{"formula": "Be2CdHgSe4", "sg": "I-4", "xc": "HSE", "volume [Å³ per atom]": 22.2}
{"formula": "tetragonal Ga₄BP₅", "sg": "I4̄", "xc": "AM05", "mean electron effective mass [electron masses]": 0.31}
{"formula": "In2SSe2", "sg": "Cm", "xc": "PET-OMAD-S (machine-learned potential)", "volume [Å³ per atom]": 27.6}
{"formula": "monoclinic CdZn₃S₃Te", "sg": "Cm", "case": "-1.5% uniaxial deformation along [100]", "xc": "PET-OMAD-S (machine-learned potential)", "energy relative to the unstrained cell [meV/atom]": 1.206, "uniaxial stress, positive in tension [GPa]": -1.089}
{"formula": "cubic lithium hexafluorotantalate", "sg": "Fm3̄m", "xc": "r²SCAN", "volume [Å³ per atom]": 15.0}
{"formula": "cubic Mg₄SnGeO₈", "sg": "F4̄3m", "xc": "GGA-PBEsol", "mean electron effective mass [electron masses]": 0.29}
{"formula": "orthorhombic TiTaAgAl", "sg": "Pmmm", "xc": "r²SCAN", "density [g/cm³]": 9.094, "mean distance to the nearest neighbour [Å]": 2.810, "lattice constant a [Å]": 3.792, "lattice constant b [Å]": 4.148, "lattice constant c [Å]": 4.223, "mean distance from the Ag site to its 14 nearest neighbours [Å]": 3.001}
{"formula": "CrFeCoSn", "sg": "F-43m", "xc": "r²SCAN", "remark": "doubtful: the cells may be in different spin or electronic states, so their differences needn't come from the stated change", "net magnetic moment [μB per atom]": 1.99}
{"formula": "indium antimonide-I", "xc": "r²SCAN", "shear modulus (Hill average) [GPa]": 22.36, "Young's modulus (Hill average) [GPa]": 57.24, "elastic constant C11 [GPa]": 63.27, "elastic constant C12 [GPa]": 33.42, "elastic constant C44 [GPa]": 29.32, "Poisson's ratio (Hill average)": 0.280, "measured": "shear modulus = 22.1 GPa (isotropic average of measured elastic constants), Young's modulus = 61.9 GPa (zincblende, isotropic polycrystal average), C11 = 67.2 GPa (zincblende, 298 K), C12 = 37.88 GPa (zinc blende), C44 = 30.2 GPa (cubic, single crystal, 298 K), Poisson's ratio = 0.27 (sphalerite)"}
{"formula": "rhombohedral Pb₃Sn₂Se₄Te", "sg": "R3m", "xc": "DFT-LDA", "remark": "doubtful: the gap is so narrow that the bands may be crossed or inverted", "computed band gap [eV]": 0.06}
{"formula": "tetragonal MoSi", "sg": "P4/nmm", "xc": "r²SCAN", "resistivity at 300 K [μΩ cm]": 16.3}
{"formula": "Sn2Ge3", "sg": "Imma", "xc": "r²SCAN", "volume [Å³ per atom]": 27.6}